SiH8 [I-4m2], at 0.5 GPa by vdW-DF-C09 => frequency of the lowest Γ-point optical mode (negative values denote imaginary frequencies) 27.55 cm⁻¹
Pt2CuAgGa4 [Pm] by DFT (PBEsol) => volumetric mass density 11.09 g/cm^3, ⟨dNN⟩ 2.511 angstrom, lattice parameter along the a axis 5.801 angstrom, lattice constant b 3.418 angstrom, lattice constant c 6.346 angstrom, cell angle beta (conventional cell) 90.88 degrees
Pb3ZnSeTe3 [P3m1, No. 156] by DFT (PBEsol) => directionally averaged hole effective mass (harmonic mean) 0.464 m_e, 50th-percentile optical transition energy 3.341 eV
Ba2CuB2O6 [R-3m, No. 166] by DFT (r2SCAN) => atomic volume 12.4 Å³ per atom; vs experimental value: Ba2CuB2O6 (Pnma): volume 14.30 Å³/atom (diffraction)
K2NaP [P6_3/mmc, No. 194] by SevenNet-0 (machine-learned potential) => frequency of the lowest Γ-point optical mode (negative values denote imaginary frequencies) 67.20 cm⁻¹
TaW6Ru [P4/mmm, No. 123] by DFT (PBEsol) => atomic volume 15.6 Å³ per atom
Ti5C2N3 [Immm, No. 71] by DFT (r2SCAN) => maximum distance from Ti to its first-shell neighbors 2.166 angstrom
Ni3CuIn2 [P3m1, No. 156] by DFT (PBEsol) => atomic volume 14.3 Å³ per atom